Simulation summary

YScCu (space group P31m) | hybrid DFT (HSE06) | density of states within about 0.4 eV of the Fermi energy 0.477 states/eV per atom
InPtMg (space group F-43m) | DFT (r2SCAN) | density of states within about 0.4 eV of the Fermi energy 0.413 states/eV per atom
Al2GaZnMg (space group I4mm), Li_Mg, 1 of 5 replaced | mBEEF | density of states within about 0.4 eV of the Fermi energy 0.222 states/eV per atom
full-Heusler AlFeCo2 | DFT (PBEsol) | density of states within about 0.4 eV of the Fermi energy 0.443 states/eV per atom | near-E_F spin polarization -1.82 % | maximum local spin moment 2.696 Bohr magnetons [observed: CoFe0.5Al0.5 (Pm-3m): ordered moment 2.68 μB (film, 10 nm, for Fe, 300 K, XMCD sum rules)]
C11b Cr2Al (space group I4/mmm), Y substituting for Cr, 1 in 18 | hybrid DFT (HSE06) | density of states within about 0.4 eV of the Fermi energy 0.458 states/eV per atom
NbZrHf2N4 (space group I-4m2), N_i (q = 0), supercell size: 32 atoms | r2SCAN+SOC | density of states within about 0.4 eV of the Fermi energy 0.322 states/eV per atom
α-Ta2C, Cd_Ta, 1 of 18 replaced | hybrid DFT (HSE06) | density of states within about 0.4 eV of the Fermi energy 0.201 states/eV per atom
Sn3NbS8 (space group P2/m) | HSEsol | density of states within about 0.4 eV of the Fermi energy 0.133 states/eV per atom
SnNi2Ti2 (space group P4_2/mnm) | DFT (r2SCAN) | density of states within about 0.4 eV of the Fermi energy 0.533 states/eV per atom
Ca2Ag5Zn2 (space group P4/mmm) | GAM | density of states within about 0.4 eV of the Fermi energy 0.400 states/eV per atom
MoNaO2 (space group P-1), Ta_Mo (site 2 of 2), 1 of 8 replaced | optPBE-vdW | density of states within about 0.4 eV of the Fermi energy 0.156 states/eV per atom
GaRu3Ti2 (space group P4/mmm), V_Ru (q = 0) (next to 8 Ti), supercell size: 24 atoms | AM05 (remark: doubtful) | density of states within about 0.4 eV of the Fermi energy 0.565 states/eV per atom
Sn2Ni3Sb2 (space group P1) | DFT (PBEsol) | density of states within about 0.4 eV of the Fermi energy 0.429 states/eV per atom
TiTaMoRh (space group F-43m), Fe substituting for Mo, 1 in 8 | DFT (r2SCAN) | density of states within about 0.4 eV of the Fermi energy 0.549 states/eV per atom | near-E_F spin polarization 7.52 %
MgLa3Bi5 (space group P63/mcm), Cd substituting for Bi (8-fold site), 1 in 20 | vdW-DF2 | density of states within about 0.4 eV of the Fermi energy 0.589 states/eV per atom
NbSe2 (space group P6_3/mmc), N_Se (site 1 of 2), N doping level: 3.12% | GFN1-xTB (tight binding) (remark: doubtful: it relaxed to a cell whose proportions differ from the given one's by over 8%) | density of states within about 0.4 eV of the Fermi energy 0.949 states/eV per atom